DFT results

Task: estimate the r2SCAN+SOC result for Zr4AlIn (Amm2).
Answer: density of states within about 0.4 eV of the Fermi energy 0.884 states/eV per atom

Q: What does r²SCAN give for Au-site In (site 1 of 2) in Pd12Au3Sb (P4/mmm) (1 of 6 replaced)?
A: The density of states within about 0.4 eV of the Fermi energy is 0.876 states/eV per atom.

Task: estimate the mBEEF result for a (100)-oriented surface of In3B2PAs4 (Imm2) (3.8 Å thick film).
Answer: electron affinity χ 4.1 eV

Task: estimate the GGA-PBEsol result for Al-site Ni in MoSi2-type Au2Al (1 of 9 replaced).
Answer: density of states within about 0.4 eV of the Fermi energy 0.322 states/eV per atom

Task: estimate the PBEsol+DMFT result for Fe substituting for Co in TaRuCoAl (F-43m) (1 in 8).
Answer: maximum long-time d-shell magnetic moment in the paramagnetic phase 0.745 μ_B and largest equal-time local magnetic moment of any d shell 1.698 μ_B

Q: What does r²SCAN give for N-site O (next to 6 Ta) in TaNbN2 (P-3m1) (with 16.7% oxygen)?
A: The density of states within about 0.4 eV of the Fermi energy is 0.329 states/eV per atom.

Q: What does r²SCAN give for a sheet of Mo2SSe2Te (C2/m) (1 layer) (remark: doubtful: it includes the strain energy of another functional's geometry)?
A: The E_f is -0.6 eV per atom.

Q: What does HSE12s give for IrRh3 (Pm-3m)?
A: The density of states within about 0.2 eV of the Fermi energy is 0.893 states/eV per atom and the Fermi-surface average of v_F is 6.552 10⁵ m/s.

When TaNO (C2/m) is measured, the volume is 13.51 Å³/atom (diffraction).
Task: estimate the r²SCAN result for γ-TaNO.
Answer: atomic volume 14 Å³/atom

Experiment gives Sb2Se3 (Pnma) a volume of 27.09 Å³/atom (diffraction).
Task: estimate the PET-MAD-S 1.6+D3(BJ) (machine-learned potential) result for Sb2Se3 (P-3m1).
Answer: atomic volume 27 Å³/atom

Task: estimate the GGA-PBEsol result for Fe2Pt2PdNi (Cm).
Answer: unit-cell parameter a 8.227 Å, unit-cell edge length b 3.798 Å, lattice parameter c 5.271 Å, crystal density 14.00 g/cm3, avg. NN distance r_NN 2.610 Å and ∠(a, c) of the conventional cell 106.2 deg

Q: What does WC give for a (100)-oriented film of Y8Ag2Ga (roughly 8 angstroms thick, using the ordered phase's crystallographic axes, outermost silver atoms replaced by copper)?
A: The density of states within about 0.2 eV of the Fermi energy is 1.090 states/eV per atom.